compound & symmetry & system & experimental value & theory & remark & result \\
\hline
RhCo(11$\bar{2}$0) slab & P$\bar{6}$m2 & film thickness 5.2 Å & - & DFT-PBEsol & - & magnetic moment per atom 1.43 μB/atom \\
TaNb$_{2}$N$_{3}$(0 1 0) slab & Cm & film thickness 4.4 Å & - & DFT-r2SCAN & - & calculated band-gap energy 0.00 eV \\
Ge$_{3}$C & C2/m & point defect $\mathrm{Sb_{Ge}}$ (4-fold site), 8.33% Sb doping & - & DFT-r2SCAN & - & cell parameter a 7.594 angstrom; lattice constant b 7.375 angstrom; unit-cell parameter c 6.187 angstrom; average distance from the dopant site to its nearest neighbor 2.208 angstrom; relative change in volume per atom 4.370 % \\
SrCu2O2 & I41/amd & Co substituting for Cu, 25% Co & undoped SrCu2O2 (I41/amd): band gap 3.3 eV & DFT-PBE & doubtful & calculated widest band gap in the vicinity of the Fermi level 0.457 eV \\
Ge$_{5}$Si & P3m1 & point defect $\mathrm{Ga_{Si}}$, substitution level 1/4 & - & DFT (LDA) & - & substitutional energy 0.15 eV \\
B2 MgAu(1 1 0) slab & - & film thickness 20.8 Å & - & DFT-PBE & - & average DOS within approximately ±0.2 eV of the Fermi level 0.302 states/eV per atom \\
Ta(1 1 0) slab & Im$\bar{3}$m & film thickness 21.1 Å & bulk Ta (Im-3m): band gap 0 eV (a metal, no gap) & PW91 & - & calculated band-gap energy 0.00 eV \\
Si$_{6}$C$_{4}$SnGe & P1 & - & - & DFT-PBEsol & - & calculated band-gap energy 0.00 eV \\
Ce$_{2}$O$_{3}$ & - & (0001) slab, ≈12-Å-thick layer & - & DFT-PBEsol & - & degree of spin polarisation around E$_{F}$ 97.06 %; highest spin magnetic moment among all atomic sites 0.913 μB \\
Sb$_{4}$Se$_{3}$Te$_{3}$(0 1 0) slab & C2/m & film thickness 8.3 Å & - & HSEsol & - & calculated lowest direct bandgap 1.269 eV \\
hcp Ni(0001) slab & - & film thickness 16.1 Å & Ni (Fm-3m): work function 5.35 eV & DFT-PBEsol & - & electron work function 5.23 eV \\
Li$_{2}$AgSb & Cmcm & point defect $\mathrm{Te_{Sb}}$, substitution level 1/8 & - & DFT-PBE & - & cell parameter a 8.107 angstrom; lattice constant b 7.337 angstrom; unit-cell parameter c 5.574 angstrom; average of the 10 shortest interatomic distances from the doping site 3.049 angstrom; relative change in volume per atom -0.038 % \\
WMoS2Se2 & Cm & neutral S-on-W antisite, 36-atom cell & - & r²SCAN+D3(BJ) & - & average outward movement of the atoms coordinating the defect site 0.167 angstrom; greatest distance moved by any host atom 0.399 angstrom \\
SnGeSi$_{3}$ & R3m & point defect $\mathrm{Sb_{Sn}}$ (site 2 of 2), substitution level 1/6 & - & revPBE & doubtful: it includes the strain energy of another functional's geometry & substitutional energy 0.58 eV \\
Bi2Sb2Se3Te3 & Cm & sheet, 2 layers & - & PBE+D3 & - & effective mass of electrons 0.11 m₀ \\
VNbO$_{4}$ & Imm2 & - & - & SevenNet-l3i5 (machine-learned potential) & - & volume per atom 19.1 Å³/atom \\
Zr$_{3}$TiSe$_{8}$ & Pmm2 & ultrathin sheet, 1L nanosheet & - & DFT-r2SCAN & doubtful: it includes the strain energy of another functional's geometry & formation energy from the elements -1.36 eV/atom \\
ordered In$_{0.25}$Ga$_{0.25}$Al$_{0.5}$P & #160 & (11$\bar{2}$0) slab, 9.8 Å thin film & - & DFT-PBEsol & - & ionization energy 5.50 eV \\
Co$_{3}$S$_{4}$ & I4$_{1}$/amd & - & - & DFT-r2SCAN & - & average DOS within approximately ±0.4 eV of the Fermi level 0.654 states/eV per atom \\
NaO & P$\bar{6}$2m & - & formation enthalpy -510.9 kJ/mol for Na2O2 (298 K) & PBE+D3(BJ) & doubtful: it includes the strain energy of another functional's geometry & formation energy from the elements -1.15 eV/atom \\
orthorhombic TlF & Pbcm & - & - & HSE06@PBE & - & calculated lowest direct bandgap 3.825 eV \\
HfSe & P-6m2 & (11-20) surface, 8.7 Å film & - & WC & doubtful: it includes the strain energy of another functional's geometry & γ$_{surf}$ 1.65 J m⁻² \\
Ge$_{3}$Si$_{11}$ & Cm & point defect $\mathrm{v_{Ge}}^{0}$ (site 3 of 3), germanium-rich, 56 atoms/cell & - & PET-OMat-S (machine-learned potential) & - & formation energy 3.42 eV \\
Al$_{2}$AsSb & P$\bar{4}$m2 & point defect $\mathrm{v_{As}}^{0}$, 32-atom supercell, referenced to the pure elements & - & DFT-PBEsol & - & formation energy 3.61 eV \\